{"formula": "KLaSnRuO6", "sg": "F-43m", "xc": "MACE-MPA-0 (machine-learned potential)", "lowest optical phonon at the zone centre (negative if imaginary) [cm⁻¹]": -226.8}
{"formula": "ScGaAlN3", "sg": "P3m1", "case": "+1.8% shear strain between [1-100] and [11-20]", "xc": "HSE06", "theoretical band gap [eV]": 2.5}
{"formula": "monoclinic LaBrCl2", "sg": "Pm", "case": "uniaxial ε_[100] = +3%, ε⊥ = 0", "xc": "PBEsol", "mean distance to the nearest neighbour [Å]": 2.959, "shortest distance from La to its first shell of neighbours [Å]": 2.910, "longest distance from La to its first shell of neighbours [Å]": 3.125}
{"formula": "LaAl2", "sg": "P6/mmm", "xc": "LDA", "remark": "without LO-TO splitting", "highest zone-center phonon [cm-1]": 340}
{"formula": "trigonal ScIn5N6", "sg": "P31m", "xc": "PBEsol", "remark": "doubtful", "static dielectric constant": 13}
{"formula": "cubic CdNiBa2C6", "sg": "Fm-3m", "xc": "PBE", "remark": "doubtful: it includes the strain energy of another functional's geometry", "formation energy [eV/atom]": 1.9}
{"formula": "monoclinic Ga3ScO6", "sg": "Cm", "xc": "revPBE", "remark": "doubtful: it includes the strain energy of another functional's geometry", "formation energy [eV/atom]": -2.0}
{"formula": "tetragonal BeLiP", "sg": "P4/nmm", "case": "(001)-plane biaxial strain: +1.5%", "expt.": "unstrained BeLiP (P4/nmm): volume 13.15 Å³/atom (diffraction)", "xc": "LDA", "volume [Å³/atom]": 13}
{"formula": "ZrTaNb2N4", "sg": "Pmm2", "xc": "PBE", "theoretical band gap [eV]": 0.0}
{"formula": "monoclinic ordered Hf0.5Zr0.5O2", "sg": "Pc", "case": "(100)-plane biaxial strain: -1%", "xc": "r²SCAN", "theoretical band gap [eV]": 4.4}
{"formula": "monoclinic Al3B5N8", "sg": "Pm", "xc": "LDA", "theoretical band gap [eV]": 2.3}
{"formula": "monoclinic ZrSiC2", "sg": "Cm", "case": "at 6 gigapascals", "xc": "PBE", "longest distance from Si to its first shell of neighbours [Å]": 2.009, "change in volume [%]": -3.104}
{"formula": "PdIr3Ge4", "sg": "Pm", "xc": "LAK", "density of states within about 0.2 eV of the Fermi level [states/eV per atom]": 0.296}
{"formula": "InGa2N3", "sg": "P63mc", "case": "-1.5% biaxial strain in the (0001) plane", "xc": "PBE", "electron effective mass [m_e]": 0.08}
{"formula": "Ruddlesden-Popper Sr2TiO4", "sg": "I4/mmm", "case": "at 15 GPa", "xc": "GW (G0W0 from PBE)", "theoretical smallest direct gap [eV]": 4.103}
{"formula": "L10 CoPt", "sg": "P4/mmm", "xc": "PBE", "remark": "without LO-TO splitting", "highest zone-center phonon [cm-1]": 207}